Calculations on LaOsSi3 (No. 107) with MACE-MPA-0 (machine-learned potential) yield an atomic volume of 18.5 A^3/atom. With r2SCAN+D3(BJ), we obtain for trigonal Se (P3121) (+1.6% biaxial strain in the (11-20) plane) an atomic volume of 27.3 A^3/atom. In experiments on unstrained Se (P3121), the volume is 26.10 Å³/atom (diffraction). Calculations on Ca2CdIn (No. 123) with r2SCAN yield an atomic volume of 28.0 A^3/atom. With PET-OMAD-S (machine-learned potential), we obtain for Hg3SeTe2 (No. 119) (uniaxially strained by -0.75% along [100]) an atomic volume of 32.6 A^3/atom.